Simulation summary

At the r2SCAN with spin-orbit coupling level, CsTe₂Y in R3̄m shows a r2SCAN+SOC band gap of 1.29 eV. According to r2SCAN with spin-orbit coupling, InNaTe₂ in R3̄m has a r2SCAN+SOC band gap of 0.17 eV. At the r2SCAN with spin-orbit coupling level, tetragonal BiLaOS₂ shows a r2SCAN+SOC band gap of 0.49 eV. Measurements on it find a band gap of 1.1 eV (layered BiS2-type, ceramic, 300 K, ultraviolet photoemission). At the r2SCAN with spin-orbit coupling level, ClInPb₂Se₂ in P3m1 shows a r2SCAN+SOC band gap of 0.16 eV.